Formula & Symmetry & Functional & Remark & Result & measured \\
\hline
tetragonal Ga$_{3}$CoYGe & I4/mmm, no. 139 & r2SCAN & the magnetic order is undecided & largest atomic moment 0.95 μB; magnetisation 0.08 T; size of the spin polarisation at Fermi level 4 %; lead of parallel spins over the best other order 2 meV per magnetic atom & - \\
orthorhombic GaFeGe & Fddd, no. 70 & r2SCAN & - & largest atomic moment 2.09 μB; magnetisation 0.52 T; size of the spin polarisation at Fermi level 18 %; lead of parallel spins over the best other order 8 meV per magnetic atom & - \\
monoclinic Na$_{2}$Cu(SO$_{4}$)$_{2}$·6H$_{2}$O & P2$_{1}$/c, no. 14 & r²SCAN+U+rVV10 & the magnetic order is undecided & largest atomic moment 0.78 μB; magnetisation 0.04 T; lead of parallel spins over the best other order 0.0 meV per magnetic atom & - \\
orthorhombic Co$_{5}$CaP$_{3}$ & Cmcm, no. 63 & r2SCAN & - & largest atomic moment 1.14 μB; magnetisation 0.00 T; size of the spin polarisation at Fermi level 0.00 %; lead of parallel spins over the best other order -6 meV per magnetic atom & - \\
cubic MnLa$_{2}$H$_{6}$ & Fm$\bar{3}$m, no. 225 & r2SCAN & - & largest atomic moment 0.26 μB; magnetisation 0.07 T; size of the spin polarisation at Fermi level 52 %; lead of parallel spins over the best other order 21 meV per magnetic atom & - \\
full-Heusler SnFeCo$_{2}$ & - & r2SCAN & - & largest atomic moment 3.19 μB; magnetisation 1.32 T; size of the spin polarisation at Fermi level 100 %; lead of parallel spins over the best other order 153 meV per magnetic atom & SnFeCo2 (Fm-3m): saturation moment per atom 1.295 μB (film, 5 K, magnetometry) \\
rhombohedral V$_{6}$SnO$_{12}$ & R$\bar{3}$, no. 148 & r²SCAN+U & the magnetic order is undecided & largest atomic moment 1.36 μB; magnetisation 0.61 T; size of the spin polarisation at Fermi level 100 %; lead of parallel spins over the best other order 1 meV per magnetic atom & - \\
HfVSi & I4/mmm & r2SCAN & the magnetic order is undecided & largest atomic moment 0.64 μB; magnetisation 0.00 T; size of the spin polarisation at Fermi level 0.00 %; lead of parallel spins over the best other order -3 meV per magnetic atom & - \\
tetragonal TiCeGe & P4/nmm, no. 129 & r2SCAN & - & largest atomic moment 1.10 μB; magnetisation 0.43 T; size of the spin polarisation at Fermi level 29 %; lead of parallel spins over the best other order 13 meV per magnetic atom & - \\
triclinic Cu$_{5}$Na$_{2}$Si$_{4}$O$_{14}$ & P$\bar{1}$, no. 2 & r²SCAN+U & - & largest atomic moment 0.72 μB; magnetisation 0.00 T; lead of parallel spins over the best other order -7 meV per magnetic atom & - \\
monoclinic Ni$_{3}$LiO$_{4}$ & C2/m, no. 12 & r²SCAN+U & - & largest atomic moment 1.66 μB; magnetisation 0.17 T; lead of parallel spins over the best other order -48.1 meV per magnetic atom & - \\
cubic Al$_{2}$Mn$_{3}$Ge$_{3}$O$_{12}$ & Ia$\bar{3}$d, no. 230 & r²SCAN+U & the magnetic order is undecided & largest atomic moment 4.38 μB; magnetisation 0.00 T; lead of parallel spins over the best other order -3 meV per magnetic atom & - \\
cubic ZrNi$_{2}$O$_{4}$ & Fd$\bar{3}$m, no. 227 & r²SCAN+U & - & largest atomic moment 1.70 μB; magnetisation 0.59 T; lead of parallel spins over the best other order 1 meV per magnetic atom & - \\
triclinic V$_{3}$O$_{5}$ & P$\bar{1}$, no. 2 & r²SCAN+U & - & largest atomic moment 1.53 μB; magnetisation 0.71 T & V3O5 (P2/c): ordered moment 1.28 μB (for V, 1.5 K, neutron powder diffraction) \\
tetragonal Pd$_{3}$Mn$_{2}$ & I4/mmm, no. 139 & r2SCAN & - & largest atomic moment 4.08 μB; magnetisation 0.00 T; size of the spin polarisation at Fermi level 0.00 %; lead of parallel spins over the best other order -151 meV per magnetic atom & Mn0.80Pd1.20 (alloy, CuAuI type, P4/mmm): ordered moment 4.2 μB (for Mn, 298 K, neutron diffraction) \\
CoGe2 & I4/mcm & r2SCAN & the magnetic order is undecided & largest atomic moment 0.28 μB; magnetisation 0.00 T; size of the spin polarisation at Fermi level 0.00 %; lead of parallel spins over the best other order -1 meV per magnetic atom & - \\
monoclinic Ga$_{3}$Fe$_{3}$Mn$_{2}$ & Cm, no. 8 & r2SCAN & - & largest atomic moment 3.52 μB; magnetisation 0.00 T; size of the spin polarisation at Fermi level 0.00 %; lead of parallel spins over the best other order -39 meV per magnetic atom & - \\
tetragonal GaCo$_{4}$Fe$_{3}$ & P4/mmm, no. 123 & PBEsol & - & largest atomic moment 2.76 μB; magnetisation 1.85 T; size of the spin polarisation at Fermi level 28 %; lead of parallel spins over the best other order 121 meV per magnetic atom & - \\
NbVCr & Imma & r2SCAN & the magnetic order is undecided & largest atomic moment 0.24 μB; magnetisation 0.00 T; size of the spin polarisation at Fermi level 0.00 %; lead of parallel spins over the best other order 0.0 meV per magnetic atom & - \\
KSbO3-type Ir$_{3}$La$_{3}$O$_{11}$ & - & r2SCAN & the magnetic order is undecided & largest atomic moment 0.44 μB; magnetisation 0.03 T; size of the spin polarisation at Fermi level 41 %; lead of parallel spins over the best other order -12 meV per magnetic atom & - \\
tetragonal Ni$_{2}$GdP$_{2}$ & I4/mmm, no. 139 & r2SCAN & - & largest atomic moment 7.03 μB; magnetisation 0.00 T; size of the spin polarisation at Fermi level 0.00 %; lead of parallel spins over the best other order -5 meV per magnetic atom & - \\
monoclinic CoK$_{2}$O$_{2}$ & P2$_{1}$/c, no. 14 & r2SCAN & - & largest atomic moment 2.15 μB; magnetisation 0.00 T; lead of parallel spins over the best other order -156 meV per magnetic atom & - \\
cavoite (V$_{3}$CaO$_{7}$) & - & r²SCAN+U & the magnetic order is undecided & largest atomic moment 0.71 μB; magnetisation 0.00 T; lead of parallel spins over the best other order -0.7 meV per magnetic atom & - \\
orthorhombic TiGdNaO$_{4}$ & Pbcm, no. 57 & r²SCAN+U & - & largest atomic moment 6.83 μB; magnetisation 0.00 T; lead of parallel spins over the best other order -3 meV per magnetic atom & - \\